Calculated properties

[r2SCAN] Zn₅K₂P₄ (Cmcm, orthorhombic): heat of formation = -0.46 eV/atom
[r2SCAN] Zn₃Pt₂Ca (Cmcm, orthorhombic): real part of the dielectric function at 633 nm = -4.5, imaginary permittivity ε″ at 633 nm = 11
[r2SCAN] Al₃Zr₅Y (P6₃/mcm, hexagonal): mean Bader charge on yttrium atoms = 1.09 e, mean Bader charge on zirconium atoms = 0.62 e, mean Bader charge on aluminum atoms = -1.39 e
[r2SCAN] WCrAl2 (P4mm): small-sphere absorption in water over the 400–700 nm range = 5.2 μm²/μm³, small-sphere absorption in water over the 700–1350 nm range = 2.9 μm²/μm³
[r2SCAN+rVV10] C₈H₆Br₂Cl₂CuN₄ (P2₁/c, monoclinic): elastic stiffness constant C46 = -2.1 GPa
[r2SCAN+U] NiP₂O₇ (P1̄, triclinic): spin splitting between the valence band edges = 0.18 eV, onset of opposite-spin states above the bottom of the conduction band = 6.28 eV
[r2SCAN+rVV10] C₁₆H₁₄FeN₂O₄S (P1̄, triclinic): mean Bader charge on nitrogen atoms = -1.34 e, mean Bader charge on hydrogen atoms = 0.11 e, mean Bader charge on iron atoms = 1.04 e, mean Bader charge on carbon atoms = 0.32 e, mean Bader charge on oxygen atoms = -1.20 e, mean Bader charge on sulfur atoms = -0.26 e
[r2SCAN] Zr6GaBi2 (P-62m): CIELAB lightness L* = 75, CIE 1976 a* coordinate = 9, b* (CIELAB color) = 5, chroma in the CIE L*a*b* colour space = 11
[r2SCAN+U] Mo₆Zn₇O₂₄ (P1̄, triclinic): energy above the convex hull = 65 meV/atom, calculated density = 4.61 g/cm³
[r2SCAN] PdNi₃Sr₂Ge₄ (P4̄m2, tetragonal): nearest-neighbour bond length d(Ni–Ge) = 2.43 angstrom, nearest-neighbour bond length d(Pd–Ge) = 2.48 angstrom, nearest-neighbour bond length d(Sr–Ge) = 3.23 angstrom
[HSE06] PdRb₄P₂S₈ (P1̄, triclinic): calculated bandgap energy = 2.85 eV
[r2SCAN+rVV10] GaLaSe₂ (Pm, monoclinic): average volume per atom = 24.6 A^3/atom
[r2SCAN+U] HfFe₂Sr₃O₉ (P3̄m1, trigonal): average volume per atom = 12.2 A^3/atom
[r2SCAN] Tm₅Si₃C (P6₃/mcm, hexagonal): interband part of Im ε(ω) at a photon energy of 3 eV = 12, interband part of Im ε(ω) at a photon energy of 5 eV = 7.6
[r2SCAN+U] beta-MnO2 (P42/mnm): largest magnetic moment from the spin density integrated over an atomic sphere = 2.52 Bohr magnetons, average spin splitting in the highest 1 eV of occupied states = 0.087 eV, splitting between spin-up and spin-down bands averaged over the bottom 1 eV of empty states = 0.31 eV, ΔE (lowest non-altermagnetic order minus lowest altermagnetic order) = 0.1 meV per magnetic atom [expt.: ordered moment 2.34 μB (rutile, for Mn, neutron scattering)]
[r2SCAN] YCe₂LaP₄ (P2/m, monoclinic): average volume per atom = 25.6 A^3/atom
[r2SCAN] Ti2CoSi2 (P4/mbm): nearest-neighbour bond length d(Co–Si) = 2.27 angstrom, nearest-neighbour bond length d(Ti–Si) = 2.53 angstrom
[r2SCAN] Al₈Pd₂La (C2/m, monoclinic): heat of formation = -0.59 eV/atom
[r2SCAN+rVV10] HgCu₂I₃Cl (Cm, monoclinic): heat of formation = -0.35 eV/atom
[r2SCAN] AuIr₃Y₂Ge₄ (P4̄m2, tetragonal): intraband plasma frequency = 4.25 eV, RMS Fermi velocity = 5.25 ×10⁵ m/s, figure of merit ρ0λ = 14.7 ×10⁻¹⁶ Ω m², minimum plasma frequency = 2.15 eV, maximum plasma frequency = 4.97 eV, resistivity–mean free path product along the best axis = 10.7 ×10⁻¹⁶ Ω m²
[r2SCAN] SnSrSi (C2/m, monoclinic): small-sphere absorption in water over the 400–700 nm range = 8.5 μm²/μm³, small-sphere absorption in water over the 700–1350 nm range = 1.8 μm²/μm³
[r2SCAN+U+rVV10] TiCsCl₃ (C2/m, monoclinic): K/μ = 2.19, longitudinal elastic wave velocity (vl) = 3.08 km s⁻¹, transverse wave speed cT = 1.64 km s⁻¹, average sound velocity = 1.83 km s⁻¹, Debye temperature θD = 180 K, theoretical minimum κL = 0.39 W m⁻¹ K⁻¹
[r2SCAN] CdCe₂N₂Te₂ (P4₂/nmc, tetragonal): nearest-neighbour bond length d(Ce–N) = 2.30 angstrom, nearest-neighbour bond length d(Cd–Te) = 2.82 angstrom
[r2SCAN] Am(CN2)Cl (P21/m): calculated minimum direct band gap = 0.21 eV, bandgap calculated with spin–orbit coupling (SOC) = 0.15 eV